First-principles data

[MACE-MPA-0 (machine-learned potential)] Ba6GaN5 (space group P63/mcm): formation energy from the elements = -0.45 eV per atom
[optB88-vdW] HfTaNbN3 (space group Imm2) (remark: doubtful: it includes the strain energy of another functional's geometry): formation energy from the elements = -1.52 eV per atom
[DFT-LDA] orthorhombic Sn2ZrGeO8 (space group Cmm2): formation energy from the elements = -2.43 eV per atom
[MACE-MPA-0 (machine-learned potential)] tetragonal ordered Sr0.5Ca0.5SnO3 (space group I-42m): formation energy from the elements = -2.36 eV per atom
[GGA-PBEsol] ilmenite-type LiTaO3 (space group R-3) (remark: doubtful): formation energy from the elements = -2.74 eV per atom [measured: LiTaO3 (hexagonal, R3c): formation enthalpy = -1419.2 kJ/mol (298 K)]
[optB88-vdW] orthorhombic PdPtGe2 (space group Pmc21): formation energy from the elements = -0.44 eV per atom
[optB88-vdW] tetragonal Ti3MoW2Si3 (space group I4mm) (remark: doubtful: it includes the strain energy of another functional's geometry): formation energy from the elements = -0.15 eV per atom
[rSCAN] orthorhombic PtGe (remark: doubtful: it includes the strain energy of another functional's geometry): formation energy from the elements = -0.46 eV per atom [measured: formation enthalpy = -91 kJ/mol (by direct synthesis calorimetry)]
[GGA-PBE] La2ZnNbO6 (space group P4/mmm) (remark: doubtful: it includes the strain energy of another functional's geometry): formation energy from the elements = -2.66 eV per atom
[GGA-PBE] MgZnSc4N4F4 (space group F-43m): formation energy from the elements = -2.09 eV per atom
[RPBE] tetragonal NbLaO4 (space group P-4m2) (remark: doubtful: it includes the strain energy of another functional's geometry): formation energy from the elements = -2.75 eV per atom
[r²SCAN] tetragonal AlCu2Se2 (space group I4/mmm) (remark: doubtful: it includes the strain energy of another functional's geometry): formation energy from the elements = -0.02 eV per atom
[rSCAN] monoclinic NiFe3P4 (space group Pm) (remark: doubtful: it includes the strain energy of another functional's geometry): formation energy from the elements = -0.44 eV per atom
[PET-OMat-S (machine-learned potential)] orthorhombic AgCoZr2 (space group Amm2): formation energy from the elements = -0.09 eV per atom
[r²SCAN] tetragonal ordered Hf0.25Zr0.25Ti0.5O2 (space group I-4m2) (remark: doubtful: it includes the strain energy of another functional's geometry): formation energy from the elements = -3.51 eV per atom
[PBE+U] tetragonal Fe3YSr2O8 (space group P4/mmm): formation energy from the elements = -2.59 eV per atom
[GGA-PBEsol] cubic Sr4Cl5F3 (space group P-43m): formation energy from the elements = -2.92 eV per atom
[MACE-MPA-0 (machine-learned potential)] triclinic ordered In0.5Al0.5As0.5Sb0.25P0.25 (space group P1), P1 atomic arrangement with 56% mixed pairs: formation energy from the elements = -0.29 eV per atom
[LAK] cubic Ti2C (space group Fd-3m) (remark: doubtful: it includes the strain energy of another functional's geometry): formation energy from the elements = -0.69 eV per atom
[GGA-PBEsol] hexagonal ordered ScIn0.5Ga0.5Se3 (space group P-6m2): formation energy from the elements = -0.90 eV per atom
[MACE-MPA-0 (machine-learned potential)] SrCaNbTiO6 (space group F-43m): formation energy from the elements = -3.07 eV per atom
[GGA-PBEsol] monoclinic ordered Hf0.5Ti0.5N (space group C2/m): formation energy from the elements = -1.93 eV per atom
[PBE+U] orthorhombic Rh5Eu12Sb (space group Immm): formation energy from the elements = -0.36 eV per atom
[vdW-DF] TaV2MoCN3 (space group P3m1) (remark: doubtful: it includes the strain energy of another functional's geometry): formation energy from the elements = -0.83 eV per atom